DFT results

Sc3Mn3Ge2Si (space group P-62m); PBE; mean atomic volume: 16.1 A^3/atom
TiSi2-type titanium digermanide, biaxially strained by -2.25% in the (001) plane; PBEsol; mean atomic volume: 15.0 A^3/atom [lab value: unstrained TiGe2 (Fddd): volume 15.97 Å³/atom (diffraction)]
monoclinic Ti6CoAs4 (space group C2/m); PBE; mean atomic volume: 15.7 A^3/atom
monoclinic GeSiN2O (space group Cm), biaxially strained by -1% in the (001) plane; MACE-MPA-0 (machine-learned potential); mean atomic volume: 12.9 A^3/atom